DFT results

| Formula | Symmetry | Case | Method | Remark | Result | experimental value |
|---|---|---|---|---|---|---|
| B4N3P | Cm | -0.75% biaxial strain in the (001) plane | r2SCAN | - | harmonic mean of the directional hole effective masses 0.332 m0; strain energy per atom 1.932 meV atom⁻¹; average in-plane normal stress (+ tensile, − compressive) -5.226 GPa | - |
| ordered Pb$_{3}$Cd$_{0.5}$Zn$_{0.5}$Se$_{4}$ | P2/m | - | GFN1-xTB (tight binding) | - | atomic volume 25.4 Å3/atom | - |
| ordered WS$_{1.5}$Se$_{0.5}$ | P$\bar{3}$m1 | - | GFN1-xTB (tight binding) | doubtful: it relaxed to a cell whose proportions differ from the given one's by over 8% | atomic volume 17.4 Å3/atom | - |
| ordered Mg$_{0.5}$Zn$_{0.5}$O | C2/m | under uniaxial strain of +3% in the [010] direction, other dimensions fixed | r2SCAN | without LO-TO splitting | highest phonon wavenumber at q = 0 (without LO–TO splitting) 573 1/cm | - |
| ordered Au$_{3}$Ga$_{0.5}$Al$_{0.5}$F$_{6}$ | R$\bar{3}$m | under 5 GPa | HSE06@PBE | - | calculated energy band gap 1.21 eV | - |
| MgPbSe$_{2}$ | P3m1 | - | GLLB-SC | - | harmonic mean of the directional hole effective masses 0.592 m0 | - |
| AlGa$_{2}$Sb$_{2}$As | P3m1 | - | PET-OMat-S (machine-learned potential) | without LO-TO splitting | highest phonon wavenumber at q = 0 (without LO–TO splitting) 307 1/cm | - |
| WNbSi$_{4}$ | C2/m | - | PBEsol | - | electronic density of states near the Fermi level (within about 0.2 eV) 0.259 states/eV per atom | - |
| Al$_{2}$GaAs$_{3}$ | P3m1 | - | PBEsol | - | compression modulus 71 GPa | - |
| WHf2VO8 | Pm | on the lattice of WTi2VO8 | PBEsol | - | average nearest-neighbor distance 1.929 Å; average of the 6 shortest interatomic distances from the Hf site 2.012 Å | - |
| NiFeZnO$_{4}$ | Imma | (100) plane strained biaxially by +1%, remaining dimensions unchanged | PBE | - | electronic density of states near the Fermi level (within about 0.4 eV) 0.434 states/eV per atom; largest single-site spin moment (m$_{max}$) 1.333 μB; strain energy per atom 2.288 meV atom⁻¹; average in-plane normal stress (+ tensile, − compressive) 3.677 GPa | - |
| zinc-blende cadmium(II) telluride | - | ε_[001] = +1.6%, uniaxial | PW91 | - | atomic volume 36.4 Å3/atom | unstrained CdTe (F-43m): volume 34.01 Å³/atom (diffraction) |